Simulation summary

LDA run on TaNbN2 (Imm2), 3 + 3 superlattice (remark: doubtful: it includes the strain energy of another functional's geometry) finished: E_form = -1.75 eV atom⁻¹
LDA run on BaSrZnMoO6 (F-43m), 1 + 1 superlattice finished: E_form = -2.71 eV atom⁻¹
PET-MAD-S 1.6 (machine-learned potential) run on Cd2SiGeN4 (P3m1), 2 + 2 superlattice finished: E_form = -0.01 eV atom⁻¹
PBE run on Ba6PNBi2 (P-3m1), 1 + 1 superlattice finished: E_form = -0.80 eV atom⁻¹
PET-MAD-S 1.6 (machine-learned potential) run on AlGaNP (Pm), 1 + 1 superlattice finished: E_form = -0.56 eV atom⁻¹
PBE run on Ba2ZrPbO6 (P4/mmm), 2 + 2 superlattice finished: E_form = -2.47 eV atom⁻¹
PBE run on MgCdGe2As4 (P222_1), 2 + 2 superlattice finished: E_form = -0.18 eV atom⁻¹
PBE+D3(BJ) run on Ta2SiS2, freestanding sheet finished: E_form = -0.59 eV atom⁻¹
r²SCAN+D3(BJ) run on Al3PAsSb (P3m1) (remark: doubtful: it includes the strain energy of another functional's geometry) finished: E_form = -0.45 eV atom⁻¹
SevenNet-l3i5 (machine-learned potential) run on AgCu3Ni2Sn2 (Pmm2) finished: E_form = -0.02 eV atom⁻¹
PBEsol run on ScInAlGaO6 (R3), 2 + 2 superlattice (remark: doubtful: it includes the strain energy of another functional's geometry) finished: E_form = -2.58 eV atom⁻¹
SevenNet-l3i5 (machine-learned potential) run on SrCaScReO6 (F-43m), 1 + 1 superlattice finished: E_form = -2.60 eV atom⁻¹
PBEsol run on AlGaPAs (R3m), 2 + 2 superlattice finished: E_form = -0.41 eV atom⁻¹
MACE-MPA-0 (machine-learned potential) run on chalcopyrite silver indium telluride finished: E_form = -0.32 eV atom⁻¹; vs lab value: formation enthalpy = -115 kJ/mol (at 298 K, by electromotive force measurements)
rSCAN run on TiPt2NiSi4 (Pm) (remark: doubtful: it includes the strain energy of another functional's geometry) finished: E_form = -0.54 eV atom⁻¹
PBE run on AuPd2 (P-3m1) (remark: doubtful: it includes the strain energy of another functional's geometry) finished: E_form = -0.01 eV atom⁻¹